HSE06 run on Tl3BiSc2S6 (C2/m) finished: calculated direct band gap = 2.18 eV, calculated electronic band gap Eg with SOC included = 0.98 eV, calculated lowest direct energy gap with spin–orbit effects = 1.88 eV
HSE06 run on ferric titanate (Cmc2_1, No. 36) finished: calculated direct band gap = 3.69 eV [measured: Fe2TiO5 (alloy, Cmcm): smallest direct gap 2.16 eV (diffuse reflectance)]
HSE06 run on LiY2MnS5 (Cmc2_1, No. 36) finished: calculated direct band gap = 1.21 eV
HSE06 run on SrPr2Sc2O7 (I4/mmm, No. 139) (remark: 4f levels left out) finished: calculated direct band gap = 5.23 eV
r²SCAN+rVV10 run on CaAgIn2Br5 (Cmc21) finished: calculated direct band gap = 2.34 eV
HSE06 run on lithium tantalate (Cmcm, No. 63) finished: calculated direct band gap = 4.18 eV, calculated electronic band gap Eg with SOC included = 4.12 eV, calculated lowest direct energy gap with spin–orbit effects = 4.16 eV [measured: LiTaO3 (R3c): smallest direct gap 4.9 eV (298 K), band gap 4.64 eV (optical absorption edge)]
HSE06 run on rocksalt cadmium sulfide (Fm-3m, No. 225) finished: calculated direct band gap = 2.78 eV, calculated electronic band gap Eg with SOC included = 1.22 eV [measured: CdS (P63mc): band gap 2.42 eV (bulk), band gap 2.42 eV]
HSE06 run on C13H9CuN3O3S2 (P-1, No. 2) finished: calculated direct band gap = 2.68 eV